Calculated properties

When orthorhombic Co5RhPt6 [Immm] is calculated with DFT-r2SCAN, the cell volume per atom is 13.7 Å³/atom.
When orthorhombic Cu2ZnO3 [Pmmn] is calculated with DFT-r2SCAN, the cell volume per atom is 10.2 Å³/atom.
When monoclinic Cs2Cd3Cl8 [C2/m] is calculated with r2SCAN+rVV10, the cell volume per atom is 32.1 Å³/atom.
When Ca2Al2SiO7 [P-421m] is calculated with DFT-r2SCAN, the cell volume per atom is 12.3 Å³/atom. As measured, Ca2Al2SiO7 (P-421m) has a volume of 12.57 Å³/atom (diffraction).